- TiNb4O5 (P4/mmm), spin-orbit: if heavy: linear response in r2SCAN electron-phonon interaction constant λ 0.51
- La6YCd (Fm-3m): linear response in PBEsol electron-phonon interaction constant λ 1.06
- Heusler Ni2ZrAl: linear response in r2SCAN electron-phonon interaction constant λ 1.04
- Sc3ZrNb2N6 (Cmcm): linear response in PBEsol electron-phonon interaction constant λ 0.42
- Al2 Mg1 (P63/mmc, #194): linear response in r2SCAN electron-phonon interaction constant λ 0.39
- V3SiC (Cmcm), spin-orbit: if heavy: linear response in r2SCAN electron-phonon interaction constant λ 0.42
- La1 Si2 (P6/mmm, #191), spin-orbit: if heavy: linear response in r2SCAN electron-phonon interaction constant λ 1.09
- Ga (C2/c): linear response in r2SCAN (remark: relaxed again into space group Cmcm) electron-phonon interaction constant λ 1.03 [experiment: electron–phonon coupling constant = 0.97 (by tunnelling)]
- ScZr2N3 (P-3m1): linear response in PBEsol electron-phonon interaction constant λ 0.57
- C2 Nb1 Zr1 (P4/mmm, #123), spin-orbit: if heavy: linear response in r2SCAN electron-phonon interaction constant λ 0.78
- Si2 Tc4 Y1 (Cmmm, #65), spin-orbit: if heavy: linear response in r2SCAN electron-phonon interaction constant λ 0.76
- O7 Ti4 (C2/m, #12), spin-orbit: if heavy: linear response in r2SCAN electron-phonon interaction constant λ 0.47
- Sc3ZnO (Pm-3m), spin-orbit: if heavy: linear response in r2SCAN electron-phonon interaction constant λ 0.20
- C3 Nb2 Zr1 (I4/mmm, #139), spin-orbit: if heavy: linear response in r2SCAN electron-phonon interaction constant λ 0.98
- B1 Pd3 (Pnma, #62): linear response in r2SCAN electron-phonon interaction constant λ 0.28
- Pa1 Sn4 (P4/mmm, #123): linear response in PBEsol electron-phonon interaction constant λ 0.33
- Al2 Ga1 Ge1 Pr2 (Pmm2, #25): linear response in r2SCAN electron-phonon interaction constant λ 0.39
- Mg4B7F (P-3m1): linear response in r2SCAN electron-phonon interaction constant λ 0.66
- Ge1 Nb2 (I4/mcm, #140): linear response in r2SCAN electron-phonon interaction constant λ 0.72
- C3 Si1 V4 (P63/mmc, #194): linear response in r2SCAN electron-phonon interaction constant λ 0.78
- C2 Se1 Ti3 (P63/mmc, #194): linear response in r2SCAN electron-phonon interaction constant λ 0.13
- Na5B6C6 (P-31m), spin-orbit: if heavy: linear response in r2SCAN electron-phonon interaction constant λ 1.15
- B6 Cr2 Si1 V2 (Cmmm, #65): linear response in r2SCAN electron-phonon interaction constant λ 0.25
- hexagonal close-packed Zr: linear response in r2SCAN electron-phonon interaction constant λ 0.54 [experiment: electron–phonon coupling constant = 0.41 (hcp, by McMillan's formula, Coulomb pseudopotential taken as 0.13)]
- Ac1 Cd2 (Imma, #74): linear response in r2SCAN electron-phonon interaction constant λ 0.70
- Li1 Mg1 (Fd-3m, #227), spin-orbit: if heavy: linear response in r2SCAN electron-phonon interaction constant λ 0.33
- Nb4 Zn2 Zr3 (I4/mmm, #139), spin-orbit: if heavy: linear response in r2SCAN electron-phonon interaction constant λ 0.92
- MgAgB (P-3m1), spin-orbit: if heavy: linear response in r2SCAN electron-phonon interaction constant λ 0.37
- C1 N3 Ti4 (R-3m, #166): linear response in r2SCAN electron-phonon interaction constant λ 0.60
- N4 Nb1 Ti3 (P63/mmc, #194): linear response in PBEsol electron-phonon interaction constant λ 0.75
- Ac1 Zn2 (Imma, #74): linear response in r2SCAN electron-phonon interaction constant λ 1.14
- H2 N6 Ti1 Zr6 (R3m, #160): linear response in r2SCAN electron-phonon interaction constant λ 0.61